Within PBEsol, ScGa2YN4 [P-42m] is found to have a cell volume per atom of 13.6 Å^3/atom.
Ge5SSe2Te2 [Cm] was studied in PBEsol, where its cell volume per atom equals 23.0 Å^3/atom.
CuMgS2 [C2/m, No. 12] was studied in PBEsol, where its cell volume per atom equals 16.9 Å^3/atom.
Within PBE, L12 La3In [Pm-3m, No. 221] is found to have a cell volume per atom of 32.7 Å^3/atom. Experiment gives it a volume of 32.88 Å³/atom (diffraction).
MnZn4Se5 [R3m, No. 160] was studied in MACE-MPA-0 (machine-learned potential), where its cell volume per atom equals 24.2 Å^3/atom.
Zr3Ga2 [P4/mbm, No. 127] was studied in PET-OMat-S (machine-learned potential), where its cell volume per atom equals 20.1 Å^3/atom. In the lab, it shows a volume of 19.94 Å³/atom (diffraction).
Ga3B2As4Sb [R3m, No. 160] was studied in MACE-MPA-0+D3(BJ) (machine-learned potential), where its cell volume per atom equals 19.7 Å^3/atom.
Ca2PtZn [Amm2, No. 38] was studied in PET-OMat-S (machine-learned potential), where its cell volume per atom equals 24.8 Å^3/atom.
Within SevenNet-l3i5 (machine-learned potential), CoSnO3 [R32, No. 155] is found to have a cell volume per atom of 11.8 Å^3/atom.
Within SevenNet-l3i5 (machine-learned potential), orthorhombic SrSnO3 [Pnma] is found to have a cell volume per atom of 13.8 Å^3/atom. As measured, SrSnO3 (Pnma) has a volume of 13.07 Å³/atom (diffraction).
Ca5CdO6 [P2/m] was studied in r2SCAN, where its cell volume per atom equals 13.7 Å^3/atom.
Within LAK, defect chalcopyrite CdAl2Se4 [I-4] is found to have a cell volume per atom of 27.1 Å^3/atom. Measurements on it find a volume of 25.20 Å³/atom (diffraction).
Within PET-OMat-S (machine-learned potential), AgCu2Al3 [C2, No. 5] is found to have a cell volume per atom of 14.7 Å^3/atom.
MgScGaO4 [R3m] was studied in SevenNet-0 (machine-learned potential), where its cell volume per atom equals 11.6 Å^3/atom.
Within vdW-DF-cx, NbNO [C2/m] is found to have a cell volume per atom of 13.6 Å^3/atom. Measurements on NbNO (P21/c) find a volume of 10.65 Å³/atom (diffraction).
Ru was studied in PET-MAD-S 1.6 (machine-learned potential), where its cell volume per atom equals 13.5 Å^3/atom. When it is measured, the volume is 13.55 Å³/atom (diffraction).
Within PET-OMat-S (machine-learned potential), Ti2IrCo2Al [Amm2] is found to have a cell volume per atom of 13.6 Å^3/atom.
Within RPBE, TiSiO4 [P321, No. 150] is found to have a cell volume per atom of 19.5 Å^3/atom.
Sc2TaNbO8 [P2, No. 3] was studied in PBEsol, where its cell volume per atom equals 11.5 Å^3/atom.
GeSi2O6 [C2, No. 5] was studied in MACE-MPA-0 (machine-learned potential), where its cell volume per atom equals 13.6 Å^3/atom.
Within r2SCAN, Al2Cu [P-3m1, No. 164] is found to have a cell volume per atom of 14.2 Å^3/atom. Experimentally, Al2Cu (I4/mcm) has a volume of 14.96 Å³/atom (diffraction).
MnFe3 [C2/m, No. 12] was studied in LDA, where its cell volume per atom equals 9.7 Å^3/atom.
Within PET-OMAD-S (machine-learned potential), Hg2Zn8SeS5Te4 [R3m, No. 160] is found to have a cell volume per atom of 23.9 Å^3/atom.
Within CHGNet 0.3.0 (machine-learned potential), Ag [R-3m, No. 166] is found to have a cell volume per atom of 18.0 Å^3/atom. In experiments on Ag (Fm-3m), the volume is 17.06 Å³/atom (diffraction).